r²SCAN gives Zr2Re3Zn intermetallic (P63/mmc, #194) an energy above competing phases of 8 meV/atom.

r²SCAN predicts that Nb2VN3 (niobium vanadium nitride) (P-6m2, #187) has a largest atomic moment of 1.35 μB, a magnetisation of 0.00 T, a size of the spin polarisation at Fermi level of 0.00 % and a lead of parallel spins over the best other order of -62 meV per magnetic atom.

r²SCAN predicts that Hf3WN6 (hafnium tungsten nitride) (I212121, #24) has a calculated band gap of 1.33 eV.

r²SCAN predicts that AuAlWO6 (Pmma) has a volume of 13.1 Å³ per atom.

r2SCAN linear response, Monte Carlo predicts that La2Cu2O5 (lanthanum copper oxide) (Pbam, #55) has a Néel temperature by linear response of 245 K. When it is measured, the Néel temperature is 120 K (by NMR and muon spin relaxation).

r2SCAN+U gives ZrTiO3 (C2) a volume of 12.1 Å³ per atom.

r2SCAN+U gives MnFeF5 (Immm) a largest atomic moment of 4.12 μB, a magnetisation of 0.00 T and a lead of parallel spins over the best other order of -90.9 meV per magnetic atom.

r2SCAN+rVV10 gives β-InSe (P63/mmc, #194) a volume of 29.6 Å³ per atom.